DFT results

compound & space group & system & experiment & method & result \\
\hline
Ti2VNb6O21 & Cm & - & - & DFT (r2SCAN) & largest spin moment on one atom 1.010 μB \\
ZrO2 & P42/nmc & +2.4% biaxial strain in the (001) plane & unstrained ZrO2 (P42/nmc): volume = 11.13 Å³/atom (diffraction) & PET-OMAD-S (machine-learned potential) & volume 11.5 Å³/atom \\
Pb4Zr2C3Ge3 & P3m1, #156 & - & - & DFT (PBE) & formation energy 0.57 eV/atom \\
W6Ta & Fmmm, #69 & +1% biaxial strain in the (010) plane & - & SevenNet-l3i5 (machine-learned potential) & volume 16.6 Å³/atom \\
δ-MoN & P63mc, #186 & -3% uniaxial strain along [0001] & - & DFT (PBEsol) & uniaxial stress, positive in tension -18.34 GPa \\
TiTaRuCu & F-43m & -1.6% biaxial strain in the (001) plane & - & PET-OMAD-S (machine-learned potential) & volume 14.7 Å³/atom \\
ZrPbPBr & - & sheet & - & DFT-LDA & density of states within about 0.2 eV of the Fermi level 0.399 states/eV per atom \\
rhombohedral GeSe & R3m, #160 & - & - & DFT (PBEsol) & elastic constant C44 45.79 GPa; Poisson's ratio (Hill average) 0.214; longitudinal speed of sound in a polycrystal 4.131 km/s; transverse speed of sound in a polycrystal 2.492 km/s; elastic Debye temperature 294.0 K \\